Calculated properties

AM05 predicts that GePb2O6 in C2, No. 5 (remark: doubtful: it includes the strain energy of another functional's geometry) has a formation energy of -1.01 eV/atom.

SCAN gives L10 iron palladium in P4/mmm, No. 123 (no spin) a density of states within about 0.4 eV of the Fermi level of 1.956 states/eV per atom.

DFT (r2SCAN) gives Ge2SiN4 in Cc, No. 9 (-3% uniaxial strain along [010], other dimensions held) a mean distance to the nearest neighbour of 1.763 Å, a shortest distance from N to its first shell of neighbours of 1.718 Å and a longest distance from N to its first shell of neighbours of 1.861 Å.

DFT (PBE) predicts that RuCoPdNi in Pmmm, No. 47 has a volume of 13.0 Å³/atom.

PET-OMAD-S (machine-learned potential) predicts that CdAl2Se4 (cadmium aluminum selenide) in Fd-3m, No. 227 has a volume of 22.6 Å³/atom. Experimentally, CdAl2Se4 (I-4) has a volume of 25.20 Å³/atom (diffraction).

DFT-LDA predicts that a sheet of WSSe (remark: doubtful) has an electron affinity of 4.19 eV.

DFT (PBEsol) gives Ta2Mo2TiC5 in I4/mmm, No. 139 a density of states within about 0.2 eV of the Fermi level of 0.392 states/eV per atom.

DFT (PBEsol) predicts that ordered W0.5Mo0.5S0.5Se1.5 in P3m1, No. 156 (-2% biaxial strain in the (0001) plane) has a calculated smallest direct gap of 1.619 eV.

SevenNet-0 (machine-learned potential) gives alpha-plumbous oxide (remark: doubtful: it includes the strain energy of another functional's geometry) a formation energy of -1.15 eV/atom. In experiments on it, the formation enthalpy is -52.4 kcal/mol, or -1.14 eV/atom (red, 298 K).

DFT (PBE) gives PtSi in Pm-3m a volume of 14.6 Å³/atom. Experimentally, PtSi (Pnma) has a volume of 14.79 Å³/atom (diffraction).

LAK gives Gadox (gadolinium oxysulphide) a calculated band gap of 3.39 eV. As measured, it has an optical gap of 4.6 eV (roughly, at an unstated temperature).

LAK predicts that RbMg4LaAs4 in P2/m, No. 10 has a hole mass (harmonic mean over directions) of 0.353 m_e.

DFT (PBE) predicts that Ni8GeSi7 in Pm (+3.6% uniaxial strain along [001]) has a longest distance from Ge to its first shell of neighbours of 2.702 Å and a mean transverse strain of -1.321 %.

GW (G0W0@PBE) predicts that As2S3 (arsenious sulfide) in C2/m, No. 12 (on the lattice of As2Se3) has a calculated band gap of 1.17 eV. In experiments on unstrained As2S3 (amorphous), the optical gap is 2.5 eV (absorption energy).

DFT (PBE) predicts that Nb5Si3 (pentaniobium trisilicide) in P6_3/mcm, No. 193 (at 2 GPa) has a density of states within about 0.4 eV of the Fermi level of 0.698 states/eV per atom.

DFT (r2SCAN) gives fcc cobalt metal (+1.5% uniaxial strain along [111]) a density of states within about 0.2 eV of the Fermi level of 0.653 states/eV per atom, a mean Fermi velocity of 5.469 10⁵ m/s, a spin polarisation near the Fermi level of -59.43 % and a largest spin moment on one atom of 1.964 μB. In experiments on Co (cubic close-packed (fcc), nanocrystalline, Fm-3m), the ordered moment is 1.8 μB (film, 21.6 nm, for Co, 300 K, SQUID magnetometry).